DFT results

Within r²SCAN, LiGeBO$_{4}$ (I$\bar{4}$) is found to have a ΔH$_{f}$ of -2.23 eV atom⁻¹. Within r2SCAN+rVV10, SrAgSF (P4/nmm) is found to have a ΔH$_{f}$ of -2.30 eV atom⁻¹. CsAuBrCl$_{2}$ (P4/mmm) was studied in r2SCAN+rVV10, where its theoretical density equals 5.22 g/cm³, its decomposition energy (negative if stable) equals 4 meV/atom and its atomization energy per atom equals 2.96 eV atom⁻¹. NaZn$_{4}$Sb$_{3}$ (R$\bar{3}$m) was studied in r²SCAN, where its ΔH$_{f}$ equals -0.17 eV atom⁻¹. Within r²SCAN, GaGe$_{2}$O$_{5}$ (C2) is found to have a net magnetic moment μ of 0.00 μ_B/atom. Within r²SCAN, IrInSn (P4/nmm) (spin polarisation off) is found to have a theoretical density of 11.02 g/cm³, an atomization energy per atom of 4.55 eV atom⁻¹ and a DOS at E$_{F}$ of 0.47 per eV per atom. BiAu$_{3}$I$_{6}$ (P$\bar{1}$) was studied in HSE06, where its calculated min. direct gap equals 2.02 eV. MgTe$_{2}$O$_{5}$ (Pnma) was studied in HSEsol, where its volume per atom equals 13.5 Å³ per atom. In experiments on MgTe2O5 (Pbcn), the volume is 14.44 Å³/atom (295 K, diffraction). Ag$_{2}$TiBr$_{6}$ (C2) was studied in r2SCAN+rVV10, where its theoretical density equals 4.87 g/cm³, its decomposition energy (negative if stable) equals 51 meV/atom and its atomization energy per atom equals 3.10 eV atom⁻¹. RbEuAs$_{2}$O$_{7}$ (R3) was studied in r²SCAN, where its ΔH$_{f}$ equals -1.97 eV atom⁻¹. Within r2SCAN+rVV10, Fr$_{4}$Sb$_{2}$S$_{5}$ (P1) is found to have a theoretical density of 5.19 g/cm³ and a decomposition energy (negative if stable) of 40 meV/atom. NbIrSi (Pnma) was studied in PBE, where its bulk modulus B$_{0}$ equals 245 GPa. TiV$_{2}$O$_{4}$ (Imma) was studied in r2SCAN+U, where its volume per atom equals 11.1 Å³ per atom. CrV$_{2}$O$_{6}$ (Pc) was studied in r²SCAN, where its volume per atom equals 9.9 Å³ per atom. MnPd$_{2}$F$_{6}$ (P2) was studied in r2SCAN+U, where its theoretical density equals 5.26 g/cm³ and its decomposition energy (negative if stable) equals 30 meV/atom. elpasolite Cs$_{2}$LiLuCl$_{6}$ was studied in r2SCAN0, where its volume per atom equals 28.1 Å³ per atom.